{"compound": "Bi5Ta3In", "space_group": "P6/mmm", "system": "-3% (10-10) biaxial strain", "method": "MGGAC", "DOS within ~0.2 eV of EF [states/eV per atom]": 0.514}
{"compound": "SnZnO3", "space_group": "Amm2", "method": "SOGGA", "ΔEf [eV per atom]": -1.33}
{"compound": "NaNdO2", "space_group": "R-3m", "system": "at 9 GPa", "method": "DFT (r2SCAN)", "remark": "doubtful: the cells may be in different spin or electronic states, so their differences needn't come from the stated change", "maximum spin magnetic moment on a single atom [Bohr magnetons]": 2.670}
{"compound": "CrTeO6", "space_group": "P4/mmm", "method": "LAK", "mean atomic volume [Å³ per atom]": 12.6}
{"compound": "Sn2RbCsO3", "space_group": "R-3m", "system": "under +2.4% shear between [1-100] and [0001]", "method": "hybrid DFT (HSE06)", "calculated VBM–CBM gap [eV]": 1.82}
{"compound": "BaPb2GaO4F", "space_group": "I4/mcm", "method": "PBEsol+D3(BJ)", "calculated VBM–CBM gap [eV]": 1.92}
{"compound": "PbSrBiSbO6", "space_group": "F-43m", "method": "DFT (PBEsol)", "remark": "without LO-TO splitting", "ω_max(Γ) [cm⁻¹]": 733}
{"compound": "ZnAuAg3", "space_group": "P1", "method": "hybrid DFT (HSE06)", "DOS within ~0.4 eV of EF [states/eV per atom]": 0.222}
{"compound": "NbHf2S3Te3", "space_group": "P3m1", "system": "-1% (0001) biaxial strain", "method": "r2SCAN+D3(BJ)", "lattice strain perpendicular to the (0001) planes [%]": 0.476}
{"compound": "In5Ga2As7", "space_group": "R3m", "method": "SG4", "lowest optical-branch frequency at the BZ center (negative for an imaginary mode) [cm⁻¹]": 24.86}
{"compound": "full-Heusler SnCo2Mn", "system": "+1% uniaxial deformation along [110]", "method": "DFT (r2SCAN)", "mean atomic volume [Å³ per atom]": 13.2, "experimental value": "unstrained SnCo2Mn (Fm-3m): volume = 13.57 Å³/atom (diffraction)"}
{"compound": "Sr4SeTe3", "space_group": "Cmmm", "method": "hybrid DFT (HSE06)", "calculated VBM–CBM gap [eV]": 2.41}
{"compound": "FeV3TiZr", "space_group": "R3m", "method": "DFT (r2SCAN)", "density ρ [g/cm³]": 6.463, "average nearest-neighbor distance [angstrom]": 2.588, "a [angstrom]": 5.133, "c [angstrom]": 11.75, "⟨dNN⟩ (Fe site, 6-fold coordination) [angstrom]": 2.455}
{"compound": "PtSe5SF2", "space_group": "P1", "method": "GW (G0W0 from r2SCAN)", "calculated VBM–CBM gap [eV]": 1.78}
{"compound": "Bi3S3O2", "space_group": "I4/mmm", "method": "evGW@r2SCAN", "calculated minimum direct band gap [eV]": 0.872}
{"compound": "SnAl2Mn3", "space_group": "Cmmm", "method": "PET-OMat-S (machine-learned potential)", "Voigt–Reuss–Hill shear modulus [GPa]": 67.99, "Young's modulus E in the Hill approximation [GPa]": 168.0, "Poisson's ratio (Hill)": 0.236, "aggregate compressional wave velocity VP [km/s]": 5.517, "polycrystalline transverse sound velocity [km/s]": 3.244, "elastic-constant Debye temperature TD [K]": 439.4}